PET-OMat-S (machine-learned potential) run on Pd8PI (#81) finished: cell volume per atom = 16.5 Å3/atom
r2SCAN+rVV10 run on Pb2SnTi3O9 (#164) finished: cell volume per atom = 12.0 Å3/atom
r2SCAN run on HfTiNbN3 (P-3m1), P-3m1 order with 0% unlike pairs finished: cell volume per atom = 10.6 Å3/atom
GFN1-xTB (tight binding) run on AlGa2As3 (#44) finished: cell volume per atom = 23.2 Å3/atom
PBE run on Ta2O5 (#59) finished: cell volume per atom = 13.8 Å3/atom [measured: Ta2O5 (Pmmm): volume = 12.73 Å³/atom (diffraction)]
PBE run on Fe2CoNi (#123) finished: cell volume per atom = 11.5 Å3/atom
EAM (force field) run on CoCu3 (#12) finished: cell volume per atom = 11.7 Å3/atom
PBE run on Co3RhAl4 (Im-3m), -2.25% biaxial strain in the (110) plane finished: cell volume per atom = 11.8 Å3/atom
GFN1-xTB (tight binding) run on NbW2MoS8 (#25) finished: cell volume per atom = 17.0 Å3/atom
PET-OMat-S (machine-learned potential) run on NaSr2SiI (#99), +2% uniaxial deformation along [001] finished: cell volume per atom = 44.8 Å3/atom
PET-OMat-S (machine-learned potential) run on La2RuAlO6 (#123), under 7.5 GPa finished: cell volume per atom = 11.4 Å3/atom
MACE-MPA-0 (machine-learned potential) run on Ge2TiO6 (#139) finished: cell volume per atom = 9.3 Å3/atom
PET-MAD-S 1.6 (machine-learned potential) run on Cu2NiO3 (#131) finished: cell volume per atom = 10.3 Å3/atom
Stillinger-Weber (force field) run on ordered Cd0.25Zn0.75S0.5Te0.5 (#115), -1.6% isotropic strain within the (001) plane finished: cell volume per atom = 24.8 Å3/atom
r2SCAN run on CsCl-type LaAg (#221) finished: cell volume per atom = 27.8 Å3/atom [measured: volume = 26.58 Å³/atom (diffraction)]
r2SCAN+D3(BJ) run on InAuSb2 (#156) finished: cell volume per atom = 31.1 Å3/atom
GFN1-xTB (tight binding) run on SnGe6Pb (#6), +1% isotropic strain within the (100) plane finished: cell volume per atom = 27.5 Å3/atom
r2SCAN run on Hf2ZrSnO8 (#1), +1.6% uniaxial deformation along [001] finished: cell volume per atom = 11.8 Å3/atom
PET-OMAD-S (machine-learned potential) run on InAuS3 (C2/c), +1.2% biaxial strain in the (100) plane finished: cell volume per atom = 21.6 Å3/atom
r2SCAN run on W3Mo5N8 (Cm), -1% biaxial strain in the (001) plane finished: cell volume per atom = 10.0 Å3/atom
PBE run on ordered W0.125Mo0.875N (#156) finished: cell volume per atom = 10.1 Å3/atom
LAK run on Pt3In2 (P63/mmc), -2.25% uniaxial strain along [0001] finished: cell volume per atom = 19.7 Å3/atom
PBE run on YSc4N5 (#87) finished: cell volume per atom = 12.2 Å3/atom
PBEsol run on Nb (#225) finished: cell volume per atom = 18.4 Å3/atom [measured: Nb (Im-3m): volume = 18.56 Å³/atom (diffraction)]